We ran B3LYP on LaScAg2O4 (P2/m) (1/1 SL) and found that its calculated E_gap is 4.25 eV.

We ran PBE+D3(BJ) on a sheet of MnS2 (two layers, turned 180°, S over S) and found that its E_vac − EF is 5.69 eV.

We ran DFT-LDA on a freestanding sheet of MoSe2 (two monolayers stacked with a 180° twist, selenium above selenium) and found that its E_vac − E_CBM is 4.12 eV.

When wurtzite GaSb (P63mc) is calculated with r²SCAN, the ΔEf is -0.22 eV per atom. Experimentally, GaSb (F-43m) has a formation enthalpy of -41.9 kJ/mol.

We ran PBEsol+D3(BJ) on a freestanding sheet of GaSe and found that its E_vac − E_CBM is 3.95 eV.

We ran GFN1-xTB (tight binding) on hexagonal diamond Si (P63/mmc) and found that its calculated E_gap is 0.47 eV. When it is measured, the band gap is 1.2 eV (4-layer polytype, optical transmission).

We ran rSCAN on ordered CsNaTe0.5S0.5 (P4mm) (1/1 SL) and found that its conduction-band effective mass is 0.27 m₀.

We ran PET-OMAD-S (machine-learned potential) on SnPb3Te4 (R3m) and found that its ΔEf is -0.35 eV per atom.

When Pt is calculated with WC (remark: doubtful), the density of electronic states g(E) within roughly 0.4 eV on either side of the Fermi level is 1.518 states/eV per atom.

We ran r²SCAN on rock-salt CrN (Fm-3m) (remark: not the ground state; doubtful) and found that its V/N is 9.2 A^3/atom. In experiments on it, the volume is 8.92 Å³/atom (diffraction).

When HfZrCN (P3m1) (3/3 SL) is calculated with r²SCAN, the density of electronic states g(E) within roughly 0.4 eV on either side of the Fermi level is 0.222 states/eV per atom.

When TaInS2 (P-6m2) is calculated with rSCAN, the calculated E_gap is 0.00 eV.

We ran GGA-PBEsol on Ca2ScReO6 (Fm-3m) (remark: doubtful) and found that its total magnetic moment per atom is 0.06 Bohr magnetons per atom.

When ordered ZrSSe0.25Te0.75 (Cm) is calculated with SevenNet-0 (machine-learned potential), the Debye temperature ΘD from the average sound velocity is 170.5 K.

When ordered SnS0.25Se0.25Te0.5 (Pm) is calculated with rev-vdW-DF2, the ΔEf is -0.39 eV per atom.

When YNbO4 (P2/c) is calculated with SCAN, the conduction-band effective mass is 2.06 m₀.

When wurtzite CdS (P63mc) is calculated with GGA-PBEsol, the reciprocal of the direction-averaged inverse hole effective mass is 0.323 m₀. In the lab, CdS (P63mc) shows a hole mass of 0.8 m_e (wurtzite).

We ran optB88-vdW on a freestanding sheet of MoSTe (parallel-stacked bilayer with S in the hollow position) and found that its binding energy per unit area between the two layers is 0.455 J/m².

When AgYF4 (R-3m) is calculated with GGA-PBEsol, the V/N is 14.4 A^3/atom.

We ran DFT-LDA on Mn3Fe3Ge2 (P-6m2) and found that its total magnetic moment per atom is 1.18 Bohr magnetons per atom.

We ran MEAM (force field) on MnCo3 (Pmm2) and found that its V/N is 11.2 A^3/atom.

We ran DFT-LDA on a freestanding sheet of CdBr2 (two monolayers stacked with a 180° twist, bromine above bromine) and found that its E_vac − E_CBM is 4.20 eV.

When a freestanding sheet of CuAl2S4 (2L, parallel, top-layer S over bottom-layer Cu) is calculated with PBEsol+D3(BJ), the density of electronic states g(E) within roughly 0.2 eV on either side of the Fermi level is 0.315 states/eV per atom and the binding energy per unit area between the two layers is 0.995 J/m².

We ran r²SCAN on LaYH2O4 (P-1) (2 + 2 superlattice) and found that its reciprocal of the direction-averaged inverse hole effective mass is 2.453 m₀.

When a sheet of NbSe2 is calculated with PBE+D3(BJ), the a is 3.430 Å, the mean NN distance is 2.599 Å and the geometric thickness (center to center of the outermost atoms) is 3.366 Å.

When ordered PbSnTe0.5S0.5Se (P4/mmm) (1/1 SL) is calculated with rev-vdW-DF2, the ΔEf is -0.51 eV per atom.

When Li2Al3Ag3 (Pmmm) (1/1 SL) is calculated with DFT-LDA, the density of electronic states g(E) within roughly 0.4 eV on either side of the Fermi level is 0.235 states/eV per atom.

When a sheet of WTe2 (two layers, turned 180°, Te over W) is calculated with HSE, the calculated E_gap is 1.49 eV.

When ordered Hf0.5Ti0.5NbSi4 (Amm2) is calculated with DFT-LDA, the density of electronic states g(E) within roughly 0.4 eV on either side of the Fermi level is 0.409 states/eV per atom.

We ran PBE+D3(BJ) on a freestanding sheet of InSe (bilayer, parallel stacking, Se over Se) and found that its E_vac − E_CBM is 4.52 eV.

We ran TPSS on PbSiSn2 (R3m) (remark: doubtful: it includes the strain energy of another functional's geometry) and found that its ΔEf is 0.27 eV per atom.

We ran Stillinger-Weber (force field) on ordered Cd0.25Hg0.25Zn0.5S (P3m1) (1/1 SL) and found that its bulk modulus K is 83 GPa.